Calculated properties

WNbVMoO10 [Pmm2] by hybrid DFT (HSE06) -> largest spin moment on one atom 0.923 μB
CdCl2-type CoCl2 [R-3m], sheet, 1 layer by WC -> largest spin moment on one atom 2.446 μB
NbVO4 [I41md], (110) surface, 4.7 Å film by DFT (r2SCAN) -> largest spin moment on one atom 1.379 μB
scacchite (MnCl2), two-dimensional (2D) nanosheet, 2 layers by HSEsol (remark: not the ground state) -> largest spin moment on one atom 4.554 μB
chromium niobium oxide CrNbO4 [I4_1md] by DFT (PBEsol) -> largest spin moment on one atom 2.263 μB
Li2FeCoO4 [C2/m] by DFT (PBEsol) -> largest spin moment on one atom 0.922 μB
CuAl2O4 spinel by WC -> largest spin moment on one atom 0.618 μB
hafnium vanadium oxide HfVO4 [P2_1], (001) facet, 9.9 Å film by DFT (PBEsol) -> largest spin moment on one atom 0.862 μB
cobalt oxide Co3O4 [Fd-3m] by DFT (PBEsol) -> largest spin moment on one atom 2.136 μB; vs observed: ordered moment = 3.02 μB (normal spinel, for Co)
aluminum hydride AlH3 [Fd-3m], v_Al×, 64-atom cell by r2SCAN+D3(BJ) -> largest spin moment on one atom 0.057 μB
CoCrS2Br2 [Pmm2], sheet, 1 layer by rev-vdW-DF2 -> largest spin moment on one atom 2.762 μB
EuSrAsI [R3m], (11-20) surface, 8.9 Å film by DFT (PBEsol) -> largest spin moment on one atom 6.675 μB
magnesium iron nickel fluoride Mg2FeNiF8 [Immm] by mBJ -> largest spin moment on one atom 3.789 μB
sodium hydride NaH [I4/mmm], Sr_Na, under +1% of biaxial strain in the (001) plane, 1 in 16 by DFT (PBEsol) -> largest spin moment on one atom 0.118 μB
silver chromium selenide AgCrSe2 [R3m], (11-20) facet, 3.8 Å film by DFT (PBEsol) -> largest spin moment on one atom 3.297 μB
NiP2SnSe6 [C2], two-dimensional (2D) nanosheet, 1 layer by rev-vdW-DF2 -> largest spin moment on one atom 1.114 μB
gold chromium oxide AuCrO2 [R-3m] by DFT (PBE) -> largest spin moment on one atom 2.702 μB
hafnium titanium oxide HfTiO4 [P2_1], v_Ti×, 24-atom cell by DFT (PBEsol) -> largest spin moment on one atom 0.861 μB
barium hafnium zirconium oxide Ba2HfZrO6 [P4/mmm], K_Ba, 25% K by TPSS -> largest spin moment on one atom 0.077 μB
TaW2ReSe8 [Pmm2] by hybrid DFT (HSE06) -> largest spin moment on one atom 0.318 μB
Pb2HfTiO6 [Pmm2], neutral Ti-on-Pb antisite, 30-atom cell by DFT (PBEsol) (remark: doubtful) -> largest spin moment on one atom 0.707 μB
MnCdV2O7 [C2] by r2SCANh (remark: not the ground state) -> largest spin moment on one atom 3.835 μB
MnFeAl2F10 [C2/m] by hybrid DFT (HSE06) -> largest spin moment on one atom 4.190 μB
CrSBr [Pmmn], sheet, 1 layer by LDA+U -> largest spin moment on one atom 2.983 μB